DFT results

[DFT-PBE] InGaO3 [R32], -1.5% biaxial strain in the (10-10) plane: c-axis lattice parameter = 13.91 Å, density = 6.743 g/cm³, avg. NN distance rNN = 2.035 Å, minimum distance from O to its nearest neighbors = 1.976 Å, maximum first-shell bond length around oxygen = 2.112 Å, lattice strain Δd/d0 of the (101̄0) planes = 1.363 %
[DFT-PBEsol] Al3 Cu2 Pt1 [P4/mmm, tetragonal]: V/N = 14 Å^3/atom
[MACE-MPA-0 (machine-learned potential)] Co6 Mo1 Ta1 [P4/mmm, tetragonal]: C44 = 148.5 GPa, Poisson's ratio (Hill) = 0.274, longitudinal sound speed in the polycrystalline material = 5.957 km s⁻¹, S-wave velocity of the polycrystalline material = 3.324 km s⁻¹, Debye characteristic temperature from elastic data = 482.7 K
[RPBE] Cu2 O3 Sr1 [Cmmm, orthorhombic], -3% (001) biaxial strain: density of states within about 0.2 eV of the Fermi energy = 0.317 states/eV per atom, E_strain = 29.10 meV atom⁻¹, direction-averaged in-plane stress σip (positive for tension) = -11.35 GPa
[DFT-r2SCAN] Br1 Cl1 Cu1 Li1 [P3m1, trigonal] (remark: without LO-TO splitting): top zone-centre optical mode = 368 cm⁻¹
[DFT (LDA)] C1 Ge3 Si3 Sn1 [Pmm2, orthorhombic], -3.6% (001) biaxial strain: density of states within about 0.2 eV of the Fermi energy = 0.165 states/eV per atom
[DFT-PBE] 2H-SiC [P6₃mc, hexagonal], -1% (0001) biaxial strain: lattice strain Δd/d0 of the (0001) planes = 0.189 %
[DFT-PBEsol] C1 Mo1 N2 Nb2 [P6̄m2, hexagonal]: V/N = 11 Å^3/atom
[DFT-PBE] TiBiFe2O6 [R3], +1.12% shear strain between [11-20] and [0001] (remark: not the ground state): avg. NN distance rNN = 1.991 Å, minimum distance from Fe to its nearest neighbors = 1.962 Å, maximum first-shell bond length around iron = 2.267 Å
[r2SCANh] Ca1 F4 Mn1 [I4/mcm, tetragonal]: magnetization M = 0.8 μ_B/atom
[rev-vdW-DF2] C1 Pb2 Si1 [Pmm2, orthorhombic]: V/N = 23 Å^3/atom
[DFT-PBEsol] 4H-ZnSe [P63mc], +1.2% biaxial strain in the (0001) plane: computed bandgap = 1.2 eV [experiment: unstrained ZnSe (F-43m): band gap = 2.8 eV (0 K)]
[PBE+U] Mn2 Na3 O8 V1 [P3̄m1, trigonal]: largest local magnetic moment (spin contribution) = 3.010 μ_B
[DFT-PBE] Ag3 Br2 Cl2 Li1 [P4mm, tetragonal], +2% axial strain along [100] at fixed cross-section: E_strain = 1.236 meV atom⁻¹, σ (uniaxial, tension positive) = 0.950 GPa
[DFT-PBEsol] Co2 Si1 [P6₃/mmc, hexagonal], with the lattice vectors of Pd₂Si: magnetization M = 0.6 μ_B/atom
[revPBE] wurtzite CuCl [P63mc]: harmonic average of the effective mass of holes over crystal directions = 1.375 m₀ [experiment: CuCl (F-43m): hole mass = 2 m_e (experimental value from a literature table)]
[PET-OMat-S (machine-learned potential)] Fe1 Hf2 Nb1 O8 [Cmm2, orthorhombic]: compression modulus = 195 GPa
[HSE06@PBE] O2 Sn1 [P6₄22, hexagonal]: computed minimum direct band gap = 3.742 eV [experiment: O2 Sn1 (P42/mnm): band gap = 3.5 eV (approximate)]
[DFT-PBE] Mg7 V1 [I4/mmm, tetragonal], +1.2% (110) biaxial strain: lattice strain Δd/d0 of the (110) planes = -1.526 %
[Stillinger-Weber (force field)] Cd5 Se1 Te4 [R3m, rhombohedral]: min. optical phonon freq. at Γ (imag. as negative) = 31.01 cm⁻¹
[rVV10] La1 S4 V1 [P2/m, monoclinic]: density of states within about 0.2 eV of the Fermi energy = 0.639 states/eV per atom, spin polarization near the Fermi level = 87.08 %, largest local magnetic moment (spin contribution) = 1.449 μ_B
[DFT-PBEsol] Hf1 N2 V1 [P4/mmm, tetragonal], NSP calculation: V/N = 10 Å^3/atom
[r2SCANh] As5 In6 Sb1 [P3m1, trigonal], -3% [0001] uniaxial strain (remark: doubtful: the run may have ended in a false, metastable or unconverged electronic or spin state): computed minimum direct band gap = 0.169 eV
[DFT-r2SCAN] Mg2GaVP4 [I-4] (remark: doubtful: the gap is so narrow that the bands may be inverted): harmonic average of the effective mass of holes over crystal directions = 0.493 m₀
[rigid-ion Morse (force field)] cuprite Cu₂O, -1.5% (001) biaxial strain: min. optical phonon freq. at Γ (imag. as negative) = -36.64 cm⁻¹
[GFN1-xTB (tight binding)] Al2 As2 Ga2 P1 Sb1 [Aem2, orthorhombic]: longitudinal sound speed in the polycrystalline material = 4.778 km s⁻¹, S-wave velocity of the polycrystalline material = 2.470 km s⁻¹, Debye characteristic temperature from elastic data = 287.4 K
[PBE+D3(BJ)] Hf1 Se4 Ta1 [P2/m, monoclinic]: density of states within about 0.2 eV of the Fermi energy = 0.351 states/eV per atom
[DFT-PBE] Ge1 Hf1 O4 [Cmmm, orthorhombic]: electron band mass = 0.32 m₀
[DFT-r2SCAN] PdPt2NiSi4 [Pm], +1.5% shear strain between [001] and [100]: avg. NN distance rNN = 2.366 Å, minimum distance from Pd to its nearest neighbors = 2.333 Å, maximum first-shell bond length around palladium = 2.862 Å
[DFT (LDA)] C1 Nb2 Si1 [R3̄m, rhombohedral]: ΔEf = -0.5 eV atom⁻¹
[MACE-MPA-0 (machine-learned potential)] HfTaSi2 [Pmmn]: min. optical phonon freq. at Γ (imag. as negative) = -48.54 cm⁻¹
[MACE-MPA-0 (machine-learned potential)] Ga2SeS [Pmn21]: V/N = 26 Å^3/atom